- K2TlCrF6 [Fm-3m]: PBE+U largest spin moment on one atom 2.920 μB
- BiNiWO6 [C2/m]: PBE+U largest spin moment on one atom 1.750 μB
- MnS (manganous sulfide) [P63/mmc]: RPBE largest spin moment on one atom 3.173 μB; vs expt.: MnS (α, Fm-3m): ordered moment = 5 μB (for Mn, 4.2 K)
- MnNiPt2O6 [Pbam]: r²SCAN largest spin moment on one atom 3.410 μB
- Li2SnMn3O8 [Cc]: PBE+U largest spin moment on one atom 3.850 μB
- FeBrCl, sheet, at the lattice parameters of CuBrCl: HSE largest spin moment on one atom 3.562 μB
- LiCuNiO2 [Pnma]: r²SCAN largest spin moment on one atom 1.040 μB
- Tl2NiAsO4 [P21]: PBE+U largest spin moment on one atom 1.010 μB
- CrSBr (chromium thiobromide) [Pmmn]: rSCAN largest spin moment on one atom 2.818 μB; vs expt.: ordered moment = 3.09 μB (for Cr, at 1.8 K, by neutron diffraction, on a powder)
- Gd2Fe17B2 [C2/m]: PBE+U largest spin moment on one atom 7.070 μB
- MnCr2VO8 [C2/m]: r²SCAN largest spin moment on one atom 2.800 μB
- NaMnTaO4 [P4122]: r²SCAN largest spin moment on one atom 4.510 μB